DFT results

HSE06 hybrid DFT predicts that Hg3S2Se in Cm has a computed electronic band gap of 0.16 eV.
DFT-LDA gives monoclinic InGaAl2O6 in Cm, #8 a computed electronic band gap of 2.74 eV.
DFT (PBEsol) predicts that YTh in P4/mmm has a computed electronic band gap of 0.00 eV.
DFT (PBEsol) gives Ba4Zr2HfPbO12 in I4/mmm a computed electronic band gap of 2.63 eV.
When bulk BeSe (adamantine, F-43m) is measured, the band gap is 4.3 eV (300 K). HSE03 predicts that a (11-20) slab of wurtzite BeSe in P6_3mc, #186 (11.0 Å film) has a computed electronic band gap of 3.81 eV.
DFT (PBE) gives tetragonal Ti2PtAu in P4/mmm, #123 a computed electronic band gap of 0.00 eV.
HSE06@PBE predicts that monoclinic SnPt2S6 in C2/m, #12 has a computed electronic band gap of 1.82 eV.
Experimentally, BN (R3m) has an optical gap of 6.15 eV (film, 1 layer, 4 K, deep-UV reflectance contrast). non-SCC DFTB+LJ (tight binding) predicts that a two-dimensional structure of r-BN in R3m, #160 (1 layer) has a computed electronic band gap of 3.94 eV.
HSE06 hybrid DFT gives cubic VCoSi in F-43m, #216 a computed electronic band gap of 1.51 eV.
Experimentally, BaS (Fm-3m) has an optical gap of 3.88 eV (at an unstated temperature). GW (G0W0 from PBE) gives rock-salt BaS a computed electronic band gap of 3.41 eV.
Measurements on ZnSb (Pbca) find a band gap of 0.56 eV (orthorhombic, 0 K). HSE06@PBE predicts that orthorhombic ZnSb in Pbca (remark: doubtful: the step to a band edge, which was taken from another method's bands, may not hold here) has a computed electronic band gap of 0.53 eV.
DFT (PBE) gives a (001) slab of orthorhombic Ca2Ag7 in Cmcm, #63 (21.4 Å film) a computed electronic band gap of 0.00 eV.
When bulk CdSe (sphalerite, F-43m) is measured, the band gap is 1.7 eV (300 K, direct). PBEsol+D3(BJ) predicts that the (110) surface of zinc-blende CdSe in F-43m (12.9 Å film) has a computed electronic band gap of 1.10 eV.
DFT-LDA predicts that a two-dimensional structure of hexagonal ordered In0.5Ga0.5S in P6_3mc, #186 (1 layer) has a computed electronic band gap of 1.81 eV.
PBEsol+D3 gives Ge4SnSiN8 in P1 a computed electronic band gap of 1.29 eV.
GLLB-SC gives monoclinic As4P3Br3 in Cm, #8 a computed electronic band gap of 0.86 eV.
r2SCAN meta-GGA gives a (100) slab of orthorhombic NiIrSi2 in Pmn2_1, #31 (3.4 Å film) a computed electronic band gap of 0.00 eV.
HSE06@PBE predicts that cubic Ge3N4 in I-43d, #220 has a computed electronic band gap of 3.32 eV.
HSE06@PBE gives monoclinic Ga6P5As in C2, #5 a computed electronic band gap of 2.14 eV.
Experiment gives WS2 (R3m) an optical gap of 2.02 eV (film, 1 layer, photoluminescence band centre). PBE+D3(BJ) gives a two-dimensional structure of 3R-WS2 (3 layers) a computed electronic band gap of 1.15 eV.
HSE06@PBE predicts that scheelite-type BaWO4 has a computed electronic band gap of 6.45 eV.
DFT (PBEsol) predicts that the (100) surface of TiNiSi2 in Pmn21 (7.6 Å film) has a computed electronic band gap of 0.00 eV.
In the lab, InSe (gamma, layered, R3m) shows an optical gap of 1.69 eV (few layers, 3 layers, 300 K, photoluminescence). HSE06@PBE gives a two-dimensional structure of gamma-InSe (3 layers) a computed electronic band gap of 1.45 eV.
SCAN gives a sheet of Al3GaTe4 a computed electronic band gap of 1.59 eV.